| compound | space group | case | theory | atomic volume [Å3/atom] | lab value |
|---|---|---|---|---|---|
| FeOF | Cmmm | - | r2SCAN+U | 11.0 | - |
| gold zirconium nitride (Au2Zr5N4) | P63/mmc, No. 194 | - | r²SCAN | 14.2 | - |
| Nb-Re compound NbRe | Pm-3m, No. 221 | - | r²SCAN | 16.2 | - |
| V2W13MoSnAs | I4mm, No. 107 | - | r²SCAN | 16.2 | - |
| Tc-Pt compound TcPt4 | I4/m, No. 87 | - | r²SCAN | 15.0 | - |
| ZnAu3O4 | R-3m | - | r2SCAN+rVV10 | 17.6 | - |
| calcite-type aluminum orthoborate | R-3c, No. 167 | - | r2SCAN+rVV10 | 7.9 | volume = 7.91 Å³/atom (diffraction) |
| SnSe2 (tin diselenide) | I-42d, No. 122 | - | r2SCAN+rVV10 | 30.7 | SnSe2 (P-3m1): volume = 25.64 Å³/atom (diffraction) |
| LiCdAlTe3 | C2221 | - | r2SCAN+rVV10 | 31.2 | - |
| V-Fe-Pt compound V3FePt2 | P4/mmm, No. 123 | - | r²SCAN | 13.5 | - |
| vanadium oxide (V12O13) | P-1, No. 2 | - | HSE06 | 10.1 | - |
| Rb2Ba3Mo3Re2O20 | I-4 | - | r²SCAN | 17.8 | - |
| strontium chromium oxide (Sr2CrO3) | Immm, No. 71 | - | r2SCAN0 | 14.7 | - |
| RbNd2PTe2 | P-3m1, No. 164 | - | r2SCAN+rVV10 | 33.5 | - |
| YCI | C2/m, No. 12 | - | rev-vdW-DF2 | 24.4 | volume = 24.03 Å³/atom (diffraction) |
| KGa2Mo2O8(AsO4) | P-1, No. 2 | spin polarisation off | r2SCAN+rVV10 | 14.1 | - |
| perovskite ScVO3 | - | - | HSE06 | 10.3 | - |
| Ta-Ru compound TaRu | P2/m, No. 10 | - | r²SCAN | 15.8 | TaRu (P4/mmm): volume = 15.79 Å³/atom (diffraction) |
| Cu3PSe4 (copper selenophosphate) | Pmn21, No. 31 | - | r²SCAN | 20.4 | volume = 20.45 Å³/atom (diffraction) |
| mercury zinc selenide (Hg3ZnSe4) | I-42m, No. 121 | - | HSEsol | 26.7 | - |
| P2O5 | C2/c | - | r²SCAN | 9.5 | P2O5 (Pnma): volume = 11.50 Å³/atom (233 K, diffraction) |
| Hf3ZrAsN4Te | P-3m1, No. 164 | - | r²SCAN | 15.8 | - |
| Pa-Fe-Sn compound PaFeSn | F-43m, No. 216 | - | r²SCAN | 21.9 | - |
| AgMgGe22O46 | P-1, No. 2 | - | r²SCAN | 9.8 | - |